Calculated properties

PET-OMAD-S (machine-learned potential) predicts that rock-salt HfN (Fm-3m) has a longitudinal sound speed in the polycrystalline material of 5.822 km/s, a speed of sound (shear waves, polycrystal) of 3.369 km/s and a θ_D from the mean sound velocity of 495.1 K. In experiments on it, the Debye temperature is 421 K (B1, calorimetric, computed per mole of metal atoms, not per mole of all atoms, low-temperature specific heat).
GGA-PBEsol predicts that TiAlCu2 (P4mm) (on the lattice of TiCoCu2) has a DOS within ~0.2 eV of E_F of 0.534 states/eV per atom, a Fermi-surface average of v_F of 3.510 10⁵ m/s, a directionally averaged bare plasma frequency of 4.143 eV, a Drude plasma frequency for light polarized in the basal plane of 4.285 eV, a Drude plasma energy ħω_p along the c axis of 3.843 eV and a product of resistivity and electron mean free path, averaged over directions of 11.63 10⁻¹⁶ Ω m².
r²SCAN gives ordered CdS0.5Se0.5 (I2_12_12_1) (-2% biaxial strain in the (001) plane) an orientationally averaged effective hole mass (harmonic average) of 0.291 mₑ, a ΔE vs. the undeformed cell of 3.413 meV atom⁻¹ and a mean in-plane stress σ_∥ (positive = tensile) of -0.935 GPa.
MACE-MPA-0 (machine-learned potential) gives Cd4As2Se (P-6m2) (remark: without LO-TO splitting) a maximum zone-center phonon frequency (no LO-TO splitting) of 257 cm⁻¹.
HSE06@PBE gives WSSe (P-6m2) (-0.8% biaxial strain in the (0001) plane) a calculated band gap E_g of 0.99 eV. Experiment gives WSSe (P3m1) an optical gap of 1.9 eV (film, 1 layer, 0 K, photoluminescence).
PET-OMAD-S (machine-learned potential) predicts that VMoTi2Si4 (Pmm2) (+1.5% biaxial strain in the (010) plane) has a ΔE vs. the undeformed cell of 3.892 meV atom⁻¹ and a mean in-plane stress σ_∥ (positive = tensile) of 2.672 GPa.
GGA-PBEsol predicts that In3Ag3Au2 (Pmm2) (-3% uniaxial strain along [100]) has an atomic volume of 18.6 Å^3/atom.
SevenNet-0 (machine-learned potential) predicts that Ru2CoNiSi8 (R-3m) has an elastic stiffness coefficient c44 of 10.62 GPa.
GGA-PBEsol gives LiBSiSe4 (I-4) a softest optical mode frequency at q = 0 (negative if unstable) of 73.24 cm⁻¹.
MACE-MPA-0 (machine-learned potential) predicts that AlGa2InO6 (R3) (-1.5% uniaxial strain along [0001]) has an atomic volume of 10.3 Å^3/atom.
PBEsol+D3(BJ) gives ZnMg3Ge2O8 (R-3m) (on the lattice of Mg3ZnSi2O8) a calculated band gap E_g of 2.65 eV.
GGA-PBE predicts that AlMg5Li6 (P3m1) has a formation energy of -0.07 eV per atom.